r²SCAN+U predicts that Sr7CaMn4Fe4O24 (R3m) has a mass density of 5.49 g/cm^3, an E_compound − E_competing phases of 27 meV atom⁻¹ and a total density of states (TDOS) at E_F of 0.19 per eV per atom.
the study of doping limits (r²SCAN+rVV10, against HSE06's band edges) gives CaB2C6 (Amm2) a p-type doping limit above the VBM of 0.50 eV and an n-type Fermi-level pinning position below the conduction band edge of -0.56 eV.
r²SCAN, against HSE06's band edges predicts that interstitial Cl (Cl_i) in copper(I) tetracyanoborate (P-43m) has an acceptor level above the VBM of 2.45 eV and an ionization energy of the deepest defect level, measured from the nearer band edge of 2.38 eV.
r2SCAN predicts that RbNdW2O8 (C2/c) has an elongation of the equilibrium morphology of 1.253, a flatness of the Wulff polyhedron of 1.11, an area fraction of the dominant facet family in the Wulff shape of 36 %, a weighted surface energy of the Wulff shape of 0.69 J/m², an energy of formation of a 5 nm nanocrystal of -2.673 eV atom⁻¹ and a Wulff crystal sphericity of 0.91.
r²SCAN+rVV10 predicts that PtSe (R-3m) has a mass density of 11.58 g/cm^3, an E_compound − E_competing phases of 65 meV atom⁻¹, a cohesive energy of 4.73 eV atom⁻¹ and a total density of states (TDOS) at E_F of 0.51 per eV per atom.
r2SCAN predicts that InAlGeS (I212121) has an incompressibility of 58 GPa.
derived from HSE06, and from the study of doping limits (r²SCAN+rVV10, against HSE06's band edges) predicts that Mg2HgSe3 (Cc) has an energy difference between the n-type and p-type doping limits of 1.95 eV.
r²SCAN+rVV10 gives Mg8Zr (I4/mmm) a heat of formation of 0.0 eV atom⁻¹.
r2SCAN predicts that CaSc2O (R-3m) has a largest site-resolved magnetic moment of 0.18 μ_B, a magnetisation μ_0M of 0.00 T, a magnitude of the spin polarisation P at the Fermi energy of 0.00 % and an E(lowest non-FM order) − E(FM) of -17 meV per magnetic atom.
the study of doping limits (r²SCAN, against HSE06's band edges) gives Ga2GeO5 (Pnnm) an n-type Fermi-level pinning position below the conduction band edge of 0.35 eV and a p-type doping limit above the VBM of 2.23 eV.
r2SCAN predicts that the (10-12) face of Zn2Zr3O8 (P6_3mc) has an E_surf of 1.2 J/m².
Measurements on ZrAs (P63/mmc) find a volume of 20.16 Å³/atom (diffraction). a learned potential, on a structure that the potential relaxed and DFT didn't predicts that zirconium monoarsenide (Fm-3m) has a mean atomic volume of the structure optimised with a machine-learned potential and not with DFT of 19.91 Å3/atom, a ΔE_f with both energy and relaxation from an ML potential instead of DFT of -1.230 eV atom⁻¹ and a machine-learned force field energy above the hull of competing phases (MLFF-optimised geometry, not optimised by DFT) of 70 meV atom⁻¹.